First-principles data

Within r2SCAN, Sn2Pb2HgSe5 (space group Cm, monoclinic) is found to have a volume per atom of 27.9 Å3/atom. La5AgS8 (space group I-4) (+1.6% biaxial strain in the (100) plane) was studied in PBEsol, where its volume per atom equals 23.0 Å3/atom. CaIrGaSn (space group Cmc2_1, orthorhombic) (at 2 GPa) was studied in HISS, where its volume per atom equals 20.0 Å3/atom. Within rev-vdW-DF2, PbHgSe2 (space group Amm2, orthorhombic) (at 4 GPa) is found to have a volume per atom of 24.4 Å3/atom. Within HSE06, BaAg2Ge3 (space group P6/mmm) is found to have a volume per atom of 22.3 Å3/atom. AgAlS2 (space group P3m1) was studied in r2SCAN, where its volume per atom equals 18.3 Å3/atom. In the lab, it shows a volume of 18.14 Å³/atom (diffraction). HgGeO3 (space group R-3c) was studied in MACE-MPA-0 (machine-learned potential), where its volume per atom equals 11.4 Å3/atom. Ta3Nb4C2N5 (space group R3m, rhombohedral) (at 12 GPa) was studied in PBEsol, where its volume per atom equals 10.3 Å3/atom. YGa6As7 (space group R3m, rhombohedral) was studied in HSE06, where its volume per atom equals 24.2 Å3/atom. Within rVV10, C12H12Br2Cl2AuN2 (space group P-1, triclinic) (+1.2% strain applied along the [100] axis) is found to have a volume per atom of 12.3 Å3/atom. PbSiCl6 (space group Fm-3m, cubic) was studied in PET-MAD-S 1.6 (machine-learned potential), where its volume per atom equals 32.7 Å3/atom. Ga2Al2NP3 (space group P3m1, trigonal) (+1.5% strain applied along the [0001] axis) was studied in PBEsol, where its volume per atom equals 17.8 Å3/atom. Hf4FeCuP2 (space group Pm) was studied in PET-OMat-S (machine-learned potential), where its volume per atom equals 16.5 Å3/atom. Ba2SnTe5 (space group Cm, monoclinic) was studied in r2SCAN, where its volume per atom equals 39.5 Å3/atom. In the lab, Ba2SnTe5 (P21/c) shows a volume of 36.63 Å³/atom (293 K, diffraction). Within rVV10, MnGeSe4 (space group C2/m, monoclinic) (AFM stacking of FM (010) layers) is found to have a volume per atom of 22.1 Å3/atom. Within Stillinger-Weber (force field), Hg2Cd5S7 (space group I-4m2, tetragonal) is found to have a volume per atom of 24.9 Å3/atom. Within MACE-MPA-0 (machine-learned potential), GdPdAl (space group P-62m) is found to have a volume per atom of 20.7 Å3/atom. Ta2Ni3 (space group P4/nmm) (-1% biaxial strain in the (001) plane) was studied in SevenNet-l3i5 (machine-learned potential), where its volume per atom equals 13.6 Å3/atom. Within AM05, CaAl2ZrO6 (space group P4/mmm, tetragonal) is found to have a volume per atom of 9.7 Å3/atom. Within r2SCAN, InMnOSe (space group P4/nmm, tetragonal) is found to have a volume per atom of 21.1 Å3/atom. SrAuO2 (space group C2/m) (-0.5% uniaxial strain along [010]) was studied in PBEsol, where its volume per atom equals 15.5 Å3/atom. Within LDA+U, Cs2CuRhF6 (space group Fm-3m, cubic) is found to have a volume per atom of 14.4 Å3/atom. Within PET-MAD-S 1.6 (machine-learned potential), Rb4In4Po3Te (space group Cm, monoclinic) is found to have a volume per atom of 41.0 Å3/atom. CrIr3 (space group Cmcm, orthorhombic) was studied in r2SCAN, where its volume per atom equals 13.5 Å3/atom. Within PBEsol, ZrNbMo2Cr4C4 (space group I4mm, tetragonal) is found to have a volume per atom of 11.3 Å3/atom. Within MACE-MPA-0 (machine-learned potential), SnPbSi4CGe5 (space group R3) is found to have a volume per atom of 22.0 Å3/atom. YTiGe (space group P4/nmm, tetragonal) was studied in r2SCAN, where its volume per atom equals 21.0 Å3/atom. As measured, it has a volume of 20.85 Å³/atom (diffraction). Ti6CoS2 (space group P-62m, hexagonal) was studied in PBEsol, where its volume per atom equals 14.0 Å3/atom. Within PET-MAD-S 1.6 (machine-learned potential), VNbCN (space group C2/m) is found to have a volume per atom of 10.1 Å3/atom. Within MACE-MPA-0 (machine-learned potential), Lu3CuSnSe7 (space group P63) (remark: doubtful) is found to have a volume per atom of 23.7 Å3/atom. PCl2 (space group P-1, triclinic) was studied in PET-OMAD-S+D3(BJ) (machine-learned potential), where its volume per atom equals 24.5 Å3/atom. La2WO6 (space group Pmn21) was studied in optB88-vdW, where its volume per atom equals 15.2 Å3/atom. Experimentally, La2WO6 (Pmn21) has a volume of 15.04 Å³/atom (298 K, diffraction).